Calculated properties

When Y3Au2Ga (P4/mmm, No. 123) (uniaxial strain ∥ [100]: +1.5%) is calculated with r2SCAN (remark: without LO-TO splitting), the highest Γ-point phonon frequency is 170 cm^-1.
When WReS4 (P-6m2, No. 187) is calculated with rVV10 (remark: without LO-TO splitting), the highest Γ-point phonon frequency is 405 cm^-1.
When CaMgGe (P4/nmm, No. 129) is calculated with PET-OMat-S (machine-learned potential) (remark: without LO-TO splitting), the highest Γ-point phonon frequency is 270 cm^-1.
When KBaSb (F-43m, No. 216) is calculated with PBEsol+D3(BJ) (remark: without LO-TO splitting), the highest Γ-point phonon frequency is 126 cm^-1.
We ran PBEsol on K2CdF6 (Fm-3m, No. 225) (remark: without LO-TO splitting) and found that its highest Γ-point phonon frequency is 473 cm^-1.
We ran r2SCAN+D3(BJ)-ATM on LiLa2CuO2Se2 (P-4m2, No. 115) (remark: without LO-TO splitting) and found that its highest Γ-point phonon frequency is 462 cm^-1.
We ran SevenNet-l3i5 (machine-learned potential) on HfZr2VN4 (Pmmm, No. 47) (remark: without LO-TO splitting) and found that its highest Γ-point phonon frequency is 531 cm^-1.
We ran r2SCAN on In4S2Te3Se (P1) (-1% biaxial strain in the (010) plane) (remark: without LO-TO splitting) and found that its highest Γ-point phonon frequency is 337 cm^-1.
When delafossite LaCuO2 (R-3m) (-1.2% biaxial strain in the (0001) plane) is calculated with PET-OMAD-S (machine-learned potential) (remark: without LO-TO splitting), the highest Γ-point phonon frequency is 633 cm^-1. In the lab, unstrained LaCuO2 (3-layer polytype, R-3m) shows a highest zone-centre phonon of 652 cm⁻¹ (powder, Raman).
We ran PBEsol on Sc6WO12 (R-3, No. 148) (remark: without LO-TO splitting) and found that its highest Γ-point phonon frequency is 823 cm^-1.
When CdSn4O5 (I-4m2, No. 119) (in the CdZn4O5 lattice) is calculated with r2SCAN (remark: without LO-TO splitting), the highest Γ-point phonon frequency is 599 cm^-1.
When TlInS (Cmcm, No. 63) ((001) biaxial strain, ε_∥ = -2.4%, ε_⊥ = 0) is calculated with PBEsol (remark: without LO-TO splitting), the highest Γ-point phonon frequency is 213 cm^-1.
When Cd5ZnSeS3Te2 (Cm) (-2% biaxial strain in the (010) plane) is calculated with r2SCAN (remark: without LO-TO splitting), the highest Γ-point phonon frequency is 299 cm^-1.
We ran PBEsol on Zr3GeO8 (I-42m, No. 121) (remark: without LO-TO splitting) and found that its highest Γ-point phonon frequency is 736 cm^-1.
We ran r2SCAN on Al2CS (I-42d, No. 122) (remark: without LO-TO splitting) and found that its highest Γ-point phonon frequency is 772 cm^-1.
When NbRuNiCu (Pmmm, No. 47) is calculated with r2SCAN (remark: without LO-TO splitting), the highest Γ-point phonon frequency is 256 cm^-1.
When Ti3C (Cmmm) is calculated with PBEsol (remark: without LO-TO splitting), the highest Γ-point phonon frequency is 706 cm^-1.
We ran r2SCAN on NbMn4Mg (F-43m) (remark: without LO-TO splitting) and found that its highest Γ-point phonon frequency is 389 cm^-1.
When PdIn2 (I4/mcm, No. 140) is calculated with HSE12s (remark: without LO-TO splitting), the highest Γ-point phonon frequency is 189 cm^-1.
We ran PET-OMat-S (machine-learned potential) on HfV3Al2C2 (P3m1) (remark: without LO-TO splitting) and found that its highest Γ-point phonon frequency is 657 cm^-1.
When MoPd5 (Cmmm, No. 65) is calculated with EAM (force field) (remark: without LO-TO splitting), the highest Γ-point phonon frequency is 207 cm^-1.
When KMgCuS2 (P2/c, No. 13) is calculated with r2SCAN (remark: without LO-TO splitting), the highest Γ-point phonon frequency is 414 cm^-1.
We ran LDA on CdI2-type SnSe2 (+3.38% [11-20]/[0001] shear strain) (remark: without LO-TO splitting) and found that its highest Γ-point phonon frequency is 242 cm^-1.
We ran PET-MAD-S 1.6 (machine-learned potential) on CdSiP2 (Pna21, No. 33) (in the ZnSiP2 lattice) (remark: without LO-TO splitting) and found that its highest Γ-point phonon frequency is 574 cm^-1.